DFT-PBE gives a sheet of Hf2ZrS6 (space group C2/m) (1 layer) a calculated smallest direct gap of 1.296 eV.

HSE06@PBE gives the (100) surface of rutile SnO2 (space group P42/mnm) (7.2 Å film) a calculated smallest direct gap of 3.297 eV. In the lab, bulk SnO2 (P42/mnm) shows a band gap of 3.5 eV (approximate).

WC gives Al2GaP3 (space group P3m1) a calculated smallest direct gap of 2.047 eV.

DFT-HSE06 predicts that the (11-20) face of ordered PbS0.5Se0.5 (space group P3m1) (8.4 Å thick film) has a calculated smallest direct gap of 1.562 eV. In the lab, bulk PbS0.5Se0.5 (alloy, Fm-3m) shows a band gap of 0.33 eV (300 K).

HSE03 gives arsenic triselenide (space group C2/m) a calculated smallest direct gap of 0.944 eV. When As2Se3 (phase not stated) is measured, the smallest direct gap is 2.0 eV (single crystal, 300 K, optical absorption).

DFT-PBE predicts that an atomically thin sheet of thallium fluoride-I (2-layer-thick film) has a calculated smallest direct gap of 3.269 eV.

DFT-PBE gives the (11-20) surface of InGaAsSb (space group R3m) (6.6 Å film) a calculated smallest direct gap of 0.483 eV.

HSE06@PBE gives the (11-20) surface of In2AlP2As (space group P3m1) (4.2 Å film) a calculated smallest direct gap of 2.642 eV.